formula, symmetry, case, theory, remark, result, measured
rhombohedral Bi, -, -, DFT (LDA), doubtful, average DOS within approximately ±0.4 eV of the Fermi level 0.214 states/eV per atom, -
α-Zr, -, -, PBEsol+SOC, -, average DOS within approximately ±0.4 eV of the Fermi level 1.229 states/eV per atom, -
SnGe5, #12, -, DFT (r2SCAN), -, average DOS within approximately ±0.4 eV of the Fermi level 0.045 states/eV per atom, -
La3Rh3SnSb2, #38, -, DFT (r2SCAN), -, average DOS within approximately ±0.4 eV of the Fermi level 0.319 states/eV per atom, -
IrPt2PdSi4, #6, "aluminum dopant on a silicon site (Al_Si) (site 4 of 4), dopant: Al, 12.5%", DFT (PBE), -, average DOS within approximately ±0.4 eV of the Fermi level 0.234 states/eV per atom, -
SiGe2C, #115, -, rSCAN, -, average DOS within approximately ±0.4 eV of the Fermi level 0.054 states/eV per atom, -
SbTe2I, #51, "neutral iodine-site vacancy (V_I), 32-atom supercell", DFT (r2SCAN), doubtful, average DOS within approximately ±0.4 eV of the Fermi level 0.356 states/eV per atom, -
LaIrSi3, I4mm, "neutral Ir-on-Si antisite (5-fold site), 25-atom cell", rSCAN, -, average DOS within approximately ±0.4 eV of the Fermi level 0.327 states/eV per atom, -
RuCoAl4, #166, -, DFT (r2SCAN), -, average DOS within approximately ±0.4 eV of the Fermi level 0.491 states/eV per atom, -
1T-LiTiS2, -, "neutral sulfur-site vacancy (V_S), 36-atom supercell", DFT (PBEsol), -, average DOS within approximately ±0.4 eV of the Fermi level 0.461 states/eV per atom, -
Ni3Sn-type ZrNi3, -, "neutral zirconium-site vacancy (V_Zr), 24-atom supercell", AM05, -, average DOS within approximately ±0.4 eV of the Fermi level 1.163 states/eV per atom, -
V3Cr, #225, -, DFT (PBEsol), -, average DOS within approximately ±0.4 eV of the Fermi level 1.355 states/eV per atom, -
Li2Mg3As2Se, #123, "antimony dopant on a magnesium site (Sb_Mg) (9-fold site), dopant: Sb, 16.7%", DFT (PBEsol), doubtful, average DOS within approximately ±0.4 eV of the Fermi level 0.140 states/eV per atom, -
ordered SnWS2Te1.5Se0.5, #156, -, DFT (r2SCAN), -, average DOS within approximately ±0.4 eV of the Fermi level 0.320 states/eV per atom, -
InAlCTe, #160, -, DFT (r2SCAN), -, average DOS within approximately ±0.4 eV of the Fermi level 0.289 states/eV per atom, -
L12 FeNi3, -, -, DFT (PBEsol), -, average DOS within approximately ±0.4 eV of the Fermi level 0.841 states/eV per atom; near-E_F spin polarization -57.20 %; Voigt–Reuss–Hill shear modulus 109.7 GPa; polycrystalline Young's modulus (Hill) 282.9 GPa; maximum spin magnetic moment on a single atom 2.842 μB; Poisson's ratio ν_H in the Hill approximation 0.289, "ordered moment = 2.97 μB (for Fe, neutron diffraction)"